Simulation summary

[DFT (r2SCAN)] (010)-oriented SrMn2F6 surface (space group C2/m), 6.1 Å film (remark: not the ground state): valence band maximum below the vacuum level = 4.58 eV
[hybrid DFT (HSE06)] Na6H2Cl3F (space group Cm): density ρ = 2.000 g/cm^3, mean NN distance = 2.493 Å, unit-cell parameter a = 19.18 Å, b-axis lattice constant = 3.697 Å, unit-cell edge length c = 6.589 Å, cell angle beta (conventional cell) = 109.4 degrees
[HISS] Pt2SSe3, neutral S antisite on the Pt site (S_Pt) (next to 1 S and 5 Se) in a sheet, 24-atom cell: calculated widest gap in the density of states around EF = 1.760 eV, calculated E_gap (HOMO-LUMO) = 1.760 eV
[r2SCAN+D3(BJ)] SbTeBr (space group P3m1), freestanding sheet, 2 layers (remark: doubtful): valence band maximum below the vacuum level = 6.46 eV
[PET-MAD-S 1.6 (machine-learned potential)] SnGe5Te6 (space group Pm), neutral Te vacancy (V_Te) (site 1 of 4), 24-atom cell, from the pure elements: formation enthalpy = 1.60 eV
[r2SCAN+rVV10] ReW2Ni12 (space group I4/m): density of states within about 0.4 eV of the Fermi energy = 0.925 states/eV per atom, mixing energy relative to ReNi4 and WNi4 in the I4/m structure = -2.352 meV atom⁻¹
[r2SCAN+rVV10] (11-20)-oriented CuAlSe2 surface (space group R3m), 11.9 Å film: surface energy per unit area = 0.40 J/m^2
[DFT (PBEsol)] (11-20)-oriented La2Ni2GeSi surface (space group P-6m2), 8.1 Å film: surface energy per unit area = 1.46 J/m^2
[DFT (PBEsol)] MoWPt2 (space group C2/m): density of states within about 0.4 eV of the Fermi energy = 0.649 states/eV per atom, mixing energy relative to MoPt and WPt in the Pmma structure = -3.656 meV atom⁻¹
[PET-OMAD-S (machine-learned potential)] V6Au (space group R-3): K0 = 180 GPa
[MS1] Hf2PtS3Se3 (space group Cm), freestanding sheet, 1 layer (remark: doubtful: it includes the strain energy of another functional's geometry): formation energy = -1.07 eV atom⁻¹
[DFT (r2SCAN)] Pb2SO5 (space group C2/m): mean atomic volume = 15.7 Å3/atom [observed: volume 15.61 Å³/atom (diffraction)]
[DFT (PBEsol)] (10-11)-oriented CaSnO3 surface (space group R-3), 13.6 Å film: surface energy per unit area = 1.36 J/m^2
[vdW-DF-cx] (010)-oriented CrIrNi surface (space group P2_1/m), 8.3 Å film: WF = 5.02 eV
[DFT (r2SCAN)] (100)-oriented Y4Ga2O surface (space group I4/mmm), 6.7 Å film: WF = 2.84 eV
[GAM] NiAlNO (space group P4/nmm): calculated bandgap = 0.00 eV
[MS0] ScTe (space group P6_3/mmc), Se incorporated on the Te sublattice (Se_Te) (site 2 of 2), 1 in 16: density of states within about 0.4 eV of the Fermi energy = 0.616 states/eV per atom
[DFT (PBEsol)] ZrRh5Al4, film, in (101) orientation,, about 9 Å thick (on the ordered crystal's own axes): calculated bandgap = 0.00 eV
[BEEF-vdW] (110)-oriented Co2Pt surface (space group I4/mmm), 5.6 Å film: total magnetic moment per atom = 1.36 μB/atom
[BEEF-vdW] Co3CuAl4 (space group P4/mmm), (110) surface, 10.0 Å film (remark: doubtful: it includes the strain energy of another functional's geometry): surface energy per unit area = 1.99 J/m^2
[hybrid DFT (HSE06)] (110)-oriented TiV5 surface (space group C2/m), 10.9 Å film (remark: doubtful: it includes the strain energy of another functional's geometry): surface energy per unit area = 2.43 J/m^2
[DFT (LDA)] reidite (ZrSiO4) (space group I4_1/a), Ru incorporated on the Zr sublattice (Ru_Zr), 1 in 4 (remark: doubtful: it includes the strain energy of another functional's geometry): energy of substitution = 10.76 eV
[HLE17] Cs2AgAuCl6 (space group I4/mmm): calculated widest gap in the density of states around EF = 2.905 eV, calculated E_gap (HOMO-LUMO) = 0.551 eV
[MACE-MPA-0+D3(BJ) (machine-learned potential)] NaBaHgSb (space group F-43m), neutral Na-on-Ba antisite, 32-atom cell, from the pure elements: formation enthalpy = 1.15 eV
[DFT (LDA)] ScCuOS (space group R-3m): orientationally averaged effective hole mass (harmonic average) = 0.813 m₀
[rev-vdW-DF2] (10-10)-oriented YScPt surface (space group P-62m), 18.3 Å film (remark: doubtful: it includes the strain energy of another functional's geometry): surface energy per unit area = 1.44 J/m^2
[DFT (r2SCAN)] SrCo2GeP (space group I4mm), Pb substituting for Ge, 1 in 5: energy of substitution = 1.33 eV
[PBEsol+DMFT] BaNbNiAs2 (space group I-4m2), neutral Ba vacancy (V_Ba), 25-atom cell: largest local d moment surviving at long times in the paramagnet = 0.213 μ_B, maximum equal-time d-shell moment = 1.749 μ_B
[DFT (PBEsol)] ZrTa2Ir9 (space group P4/mmm), neutral Ir vacancy (V_Ir) (site 3 of 4), 24-atom cell: density of states within about 0.4 eV of the Fermi energy = 0.595 states/eV per atom
[hybrid DFT (HSE06)] SnHgSe2 (space group R3m), freestanding sheet, 1 layer: calculated bandgap = 0.89 eV
[DFT (LDA)] BaMg6Ag3Au (space group P-6m2): calculated bandgap = 0.00 eV
[GW (G0W0 from r2SCAN)] BaIn2Te4 (space group Cccm): calculated widest gap in the density of states around EF = 1.923 eV, calculated E_gap (HOMO-LUMO) = 1.923 eV